Calculated properties

rhombohedral GeSe in R-3m by BEEF-vdW (remark: doubtful: it relaxed to a cell whose proportions differ from the given one's by over 8%) → volume 27.5 Å³/atom; vs lab value: GeSe (Pnma): volume 22.57 Å³/atom (diffraction)
monoclinic SrZrSi2O7 in C2 by SevenNet-l3i5 (machine-learned potential) → volume 13.4 Å³/atom; vs lab value: SrZrSi2O7 (P21/c): volume 13.28 Å³/atom (295 K, diffraction)
monoclinic Ag2In2Te3Se in C2 by OFR2 → volume 31.6 Å³/atom
monoclinic BiSb3O8 in C2 by r2SCAN meta-GGA → volume 13.0 Å³/atom
Ti3RhAl3Sn2 in P-62m by PET-OMat-S (machine-learned potential) → volume 18.0 Å³/atom
orthorhombic AlBN2 in Pmc21 by vdW-DF3-opt2 → volume 8.2 Å³/atom
tetragonal NaZnAsO4 in I-4, uniaxial strain ε = +1% along [100] by SevenNet-l3i5 (machine-learned potential) → volume 15.3 Å³/atom
Li2Ca2Br3Cl3 in P1 by optB88-vdW → volume 25.7 Å³/atom
trigonal Sn5Si2C in P3m1, at 8 gigapascals by GFN1-xTB (tight binding) → volume 22.3 Å³/atom
monoclinic Mg2ScPd2 in C2/m by r2SCAN meta-GGA → volume 17.6 Å³/atom
monoclinic YInS3 in Cm by BEEF-vdW → volume 27.2 Å³/atom
cubic CH4 in I-43m, at 1.5 gigapascals by vdW-DF3-opt2 (remark: doubtful: the pseudopotential, basis or grid may have caused an error) → volume 7.6 Å³/atom